Calculated properties

Formula, Symmetry, System, Method, Remark, Result, lab value
K4PdP2S8, P-1, -, r²SCAN, without LO-TO splitting, highest zone-center phonon 595 cm-1, -
AuIn, Pm-3m, -, optB88-vdW, -, density of states within about 0.2 eV of the Fermi level 0.393 states/eV per atom; mean Fermi velocity 11.36 10⁵ m/s, -
tantalum boride (TaB2), Pmmn, -, BEEF-vdW, -, volume 10.5 Å³/atom, TaB2 (P6/mmm): volume = 8.93 Å³/atom (diffraction)
Al2B4N5As, R3, -, PET-OMAD-S (machine-learned potential), -, volume 9.1 Å³/atom, -
hafnium tin platinum selenide (HfSnPtSe6), P312, -, r²SCAN+rVV10, -, formation energy -0.74 eV/atom, -
VIr3 intermetallic, Pm-3m, -, WC, -, volume 13.8 Å³/atom, volume = 13.83 Å³/atom (diffraction)
bismuth oxide (BiO2), C2/c, +2% [001] uniaxial strain, r²SCAN, -, longest distance from O to its first shell of neighbours 2.330 Å; mean transverse strain -0.224 %, -
ReSSe, C2/m, -, LDA, without LO-TO splitting, highest zone-center phonon 364 cm-1, -
barium lutetium oxide (Ba3Lu2O7), I4/mmm, at 3 GPa, SG4, -, density of states within about 0.4 eV of the Fermi level 0.839 states/eV per atom, -
BaRh2Sn intermetallic, R-3m, +1.5% [0001] uniaxial strain, HSE06, without LO-TO splitting, highest zone-center phonon 208 cm-1, -
SiSn, P-6m2, -, r²SCAN, -, volume 27.1 Å³/atom, -
Ga2Al4N3As3, Cm, "uniaxial ε_[100] = +1.6%, ε⊥ = 0", PBEsol, -, lowest optical phonon at the zone centre (negative if imaginary) 44.08 cm⁻¹, -
V6Zn2C, I4/mmm, -, PBEsol, -, density of states within about 0.2 eV of the Fermi level 0.709 states/eV per atom; shear modulus (Hill average) 82.75 GPa; Young's modulus (Hill average) 217.6 GPa; Poisson's ratio (Hill average) 0.315; longitudinal speed of sound in a polycrystal 6.775 km/s; transverse speed of sound in a polycrystal 3.521 km/s, -
Al3BSb2As2, Amm2, -, r²SCAN, -, highest zone-centre vibration of the computed cell 543.8 cm⁻¹; energy of mixing from Al3BSb4 and Al3BAs4 in the Amm2 structure 43.72 meV/atom, -
sodium indium tin oxide (NaInSnO4), I-4, same cell size and shape as NaInGeO4, r²SCAN, -, mean distance to the nearest neighbour 1.995 Å; mean distance from the Sn site to its 4 nearest neighbours 1.943 Å, -
In3AlP2As2, C2, -, PBEsol, -, formation energy -0.27 eV/atom, -
La4Ga2Al, R-3m, -, PBEsol, -, density of states within about 0.2 eV of the Fermi level 1.010 states/eV per atom; elastic constant C11 63.60 GPa; elastic constant C12 50.26 GPa; elastic constant C13 23.76 GPa; elastic constant C33 86.29 GPa; elastic constant C44 9.38 GPa, -
VW2C2N, Amm2, same cell size and shape as NbW2C2N, HISS, -, density of states within about 0.2 eV of the Fermi level 0.065 states/eV per atom, -
Ag2ZnGeTe4, I-42m, -, PBEsol, -, density of states within about 0.2 eV of the Fermi level 0.131 states/eV per atom; shear modulus (Hill average) 15.57 GPa; Young's modulus (Hill average) 42.24 GPa; elastic constant C11 60.72 GPa; elastic constant C12 40.86 GPa; elastic constant C13 43.21 GPa, -
Ca2Hf3ZrIr4, C222, -, r²SCAN+SOC, -, formation energy -0.82 eV/atom, -
Au3LiZn2 intermetallic, P4/mmm, -, PBEsol, -, density of states within about 0.4 eV of the Fermi level 0.256 states/eV per atom, -
YAg intermetallic, P6_3/mmc, -, LDA, -, density of states within about 0.2 eV of the Fermi level 0.923 states/eV per atom, -
anti-PbCl2-type Rb2Te, -, -, r²SCAN, -, volume 46.6 Å³/atom, -
A15 V3Sn, Pm-3n, "-1.5% uniaxial strain along [110], other dimensions held", PBEsol+SOC, -, density of states within about 0.2 eV of the Fermi level 1.602 states/eV per atom, -